DFT results

* Rh<sub>3</sub>AgSn<sub>2</sub> [P-3m1, trigonal]: r2SCAN meta-GGA volume 16.3 Å³/atom
* V<sub>4</sub>Rh<sub>16</sub>Zn<sub>19</sub>Ge [Pm, monoclinic]: r2SCAN meta-GGA volume 13.4 Å³/atom
* Ba<sub>3</sub>Sc<sub>4</sub>O<sub>9</sub> [R-3, rhombohedral]: r2SCAN+rVV10 volume 14.3 Å³/atom
* YNiRh<sub>2</sub>B [P4/mmm, tetragonal]: r2SCAN meta-GGA volume 13.9 Å³/atom
* LiVSiO<sub>4</sub> [Pnma, orthorhombic]: HSE06 hybrid DFT volume 9.9 Å³/atom
* BaBe<sub>12</sub>B [Fm-3c, cubic]: r2SCAN meta-GGA volume 10.3 Å³/atom
* trigonal NaSc6N2 [P-3m1]: GGA-PBEsol volume 18.8 Å³/atom
* SrGa<sub>2</sub>SiO<sub>6</sub> [P2<sub>1</sub>/c, monoclinic]: r2SCAN meta-GGA volume 11.7 Å³/atom
* SrNiO<sub>3</sub> [Pnma, orthorhombic]: r2SCAN meta-GGA volume 12.0 Å³/atom
* AlSi<sub>3</sub>C<sub>3</sub>N [Pmn2<sub>1</sub>, orthorhombic]: r2SCAN meta-GGA volume 10.4 Å³/atom
* Zn2AlVN4 [I-4]: r2SCAN meta-GGA volume 11.2 Å³/atom
* Ni<sub>3</sub>SnGe [Pmma, orthorhombic]: r2SCAN meta-GGA volume 13.7 Å³/atom
* NaCl-type BaSe: HSE06 hybrid DFT volume 36.5 Å³/atom; vs expt.: volume 35.94 Å³/atom (diffraction)
* Ge<sub>4</sub>As<sub>2</sub>Te<sub>7</sub> [R3m, rhombohedral]: rev-vdW-DF2 volume 27.7 Å³/atom
* Ru<sub>2</sub>HfSi [Fm-3m, cubic]: r2SCAN+rVV10 volume 14.4 Å³/atom
* Cu<sub>3</sub>ZnTi<sub>24</sub>Se<sub>48</sub>I [Pm, monoclinic]: r2SCAN+rVV10 volume 24.1 Å³/atom
* Y<sub>2</sub>ThO<sub>4</sub>ClF [P-3m1, trigonal]: r2SCAN+rVV10 volume 15.8 Å³/atom
* Mn<sub>3</sub>Co<sub>2</sub>As<sub>5</sub> [R-3m, rhombohedral]: r2SCAN meta-GGA volume 16.0 Å³/atom
* Ba<sub>3</sub>Tb<sub>6</sub>O<sub>11</sub>(O<sub>2</sub>) [P2<sub>1</sub>/m, monoclinic], spin polarization neglected: r2SCAN meta-GGA volume 15.8 Å³/atom
* Lu<sub>2</sub>TiO<sub>5</sub> [Cmcm, orthorhombic]: r2SCANh volume 13.8 Å³/atom
* CsSi [I41/a]: r2SCAN+rVV10 volume 42.2 Å³/atom; vs expt.: CsSi (P-43n): volume 38.53 Å³/atom (293 K, diffraction)
* Mg<sub>2</sub>Ti<sub>6</sub>C<sub>7</sub> [Fm-3m, cubic]: r2SCAN meta-GGA volume 11.2 Å³/atom
* GeS [I4/m, tetragonal]: r2SCAN+rVV10 volume 22.8 Å³/atom; vs expt.: GeS (Pnma): volume 20.48 Å³/atom (diffraction)
* SrNiSi<sub>4</sub>O<sub>10</sub> [P4/ncc, tetragonal], spin polarization neglected: r2SCAN+U volume 13.1 Å³/atom
* MgAlVO<sub>4</sub> [P4<sub>1</sub>22, tetragonal]: r2SCAN meta-GGA volume 10.0 Å³/atom
* Ti<sub>4</sub>Nb<sub>4</sub>Re<sub>4</sub>Hg<sub>3</sub> [I4/mmm, tetragonal]: r2SCAN meta-GGA volume 17.2 Å³/atom
* NiPt<sub>3</sub> [P-3m1, trigonal]: r2SCAN meta-GGA volume 14.5 Å³/atom
* AlTiPN<sub>4</sub> [R3, rhombohedral]: HSE06 hybrid DFT volume 11.6 Å³/atom
* Pd<sub>7</sub>B<sub>4</sub> [C2/c, monoclinic]: r2SCAN meta-GGA volume 12.3 Å³/atom
* Ag8BeV7F48 [C2/m]: r2SCAN meta-GGA volume 14.1 Å³/atom
* La9ThAl2N5 [P4/mmm]: GGA-PBEsol volume 23.1 Å³/atom
* Mg2TeSe [I-42d]: r2SCAN meta-GGA volume 29.8 Å³/atom